Simulation summary

| compound | space group | system | theory | result | experiment |
|---|---|---|---|---|---|
| monoclinic Ni₃CoGeSi₃ | #6 | biaxially strained by -1.2% in the (001) plane | LDA | a-axis length 5.114 angstrom; unit-cell parameter b 3.186 angstrom; unit cell dimension c 5.718 angstrom; crystallographic density D_x 6.986 g/cm^3; mean distance to the closest neighbouring atom 2.247 angstrom; shortest Si–X distance (X in the first shell) 2.225 angstrom | - |
| orthorhombic platinum silicide | #62 | biaxially strained by +1.5% in the (001) plane | PBE | a-axis length 5.742 angstrom; unit-cell parameter b 3.690 angstrom; unit cell dimension c 5.898 angstrom; crystallographic density D_x 11.86 g/cm^3; mean distance to the closest neighbouring atom 2.440 angstrom; shortest Si–X distance (X in the first shell) 2.440 angstrom | PtSi (oP8, Pnma): a = 5.93 Å (on the paper's own axes); unstrained PtSi (MnP type, Pnma): density = 12.394 g/cm³ (X-ray density) |
| monoclinic Cr₂K₄O₅ | #15 | - | PBE+U | a-axis length 7.138 angstrom; unit-cell parameter b 17.14 angstrom; unit cell dimension c 6.981 angstrom; conventional unit cell angle β 98.30 ° | - |
| orthorhombic Ni₃Co₃Fe₂ | #47 | - | PBEsol | a-axis length 3.470 angstrom; unit-cell parameter b 3.484 angstrom; unit cell dimension c 7.011 angstrom; crystallographic density D_x 9.102 g/cm^3; mean distance to the closest neighbouring atom 2.458 angstrom | - |
| hexagonal Nb₂SrBa₃O₉ | #194 | biaxially strained by -1.5% in the (0001) plane | r²SCAN | a-axis length 5.931 angstrom; unit cell dimension c 16.11 angstrom; crystallographic density D_x 5.612 g/cm^3; mean distance to the closest neighbouring atom 2.152 angstrom; shortest Sr–X distance (X in the first shell) 2.429 angstrom; maximum first-shell bond length around strontium 2.429 angstrom | unstrained Nb2SrBa3O9 (P63/mmc): a = 6.064, c = 15.38 Å (diffraction) |
| HgPbSTe | P4/mmm | at 1.5 GPa | PBE | a-axis length 4.162 angstrom; unit cell dimension c 6.415 angstrom; crystallographic density D_x 8.480 g/cm^3; mean distance to the closest neighbouring atom 2.943 angstrom; avg. NN distance at the Pb site (6 neighbors) 3.031 angstrom | - |
| monoclinic FeMnAs₂O₆ | #8 | - | PBE | a-axis length 5.853 angstrom; unit-cell parameter b 5.559 angstrom; unit cell dimension c 8.248 angstrom; crystallographic density D_x 4.434 g/cm^3; mean distance to the closest neighbouring atom 1.861 angstrom; conventional unit cell angle β 95.47 ° | - |
| Ga4TeSeS2 | P3m1 | - | PBE+D3(BJ) | a-axis length 3.777 angstrom; unit cell dimension c 31.48 angstrom; crystallographic density D_x 4.693 g/cm^3; mean distance to the closest neighbouring atom 2.449 angstrom; shortest S–X distance (X in the first shell) 2.404 angstrom; maximum first-shell bond length around sulfur 2.404 angstrom | - |